We ran DFT (LDA) on PdNi$_{5}$ (P4/mmm, No. 123) and found that its density of states N(E) averaged over approximately E$_{F}$ ± 0.2 eV is 1.709 states/eV per atom, its degree of spin polarisation around E$_{F}$ is -75.24 % and its highest spin magnetic moment among all atomic sites is 0.619 Bohr magnetons.

We ran DFT-r2SCAN on MoRh6Sn (P4/mmm) and found that its density of states N(E) averaged over approximately E$_{F}$ ± 0.2 eV is 0.584 states/eV per atom.

When CuScO$_{3}$ (R-3c, No. 167) is calculated with DFT-r2SCAN, the density of states N(E) averaged over approximately E$_{F}$ ± 0.2 eV is 0.240 states/eV per atom.

We ran DFT-r2SCAN on V4WC4O (R-3m) and found that its density of states N(E) averaged over approximately E$_{F}$ ± 0.2 eV is 0.644 states/eV per atom, its polycrystalline shear modulus in the Voigt-Reuss-Hill approximation is 141.4 GPa, its VRH-averaged elastic modulus E is 366.9 GPa, its elastic modulus C$_{11}$ is 521.1 GPa, its elastic modulus C$_{12}$ is 173.8 GPa and its elastic modulus C$_{13}$ is 210.4 GPa.

In the lab, unstrained Fe3Ge (hexagonal kagome, Mn3Sn type, P63/mmc) shows an ordered moment of 2 μB (for Fe). When D019 Fe$_{3}$Ge (under uniaxial strain of +2.4% in the [0001] direction, other dimensions fixed) is calculated with DFT-r2SCAN, the density of states N(E) averaged over approximately E$_{F}$ ± 0.2 eV is 0.548 states/eV per atom, the degree of spin polarisation around E$_{F}$ is -26.65 %, the highest spin magnetic moment among all atomic sites is 2.671 Bohr magnetons, the strain energy per atom is 6.182 meV/atom and the uniaxial tensile stress (negative in compression) is 6.527 GPa.

We ran N12 on InTi$_{2}$N (R-3m, No. 166) and found that its density of states N(E) averaged over approximately E$_{F}$ ± 0.2 eV is 0.637 states/eV per atom and its avg. Fermi velocity v$_{F}$ is 2.540 10⁵ m/s.

We ran vdW-DF-cx on Ag$_{3}$Nb (P4/nmm, No. 129) (-1.5% [001] uniaxial strain) and found that its density of states N(E) averaged over approximately E$_{F}$ ± 0.2 eV is 0.454 states/eV per atom.

We ran rev-vdW-DF2 on Ge$_{2}$C$_{3}$ (Imm2, No. 44) and found that its density of states N(E) averaged over approximately E$_{F}$ ± 0.2 eV is 0.161 states/eV per atom.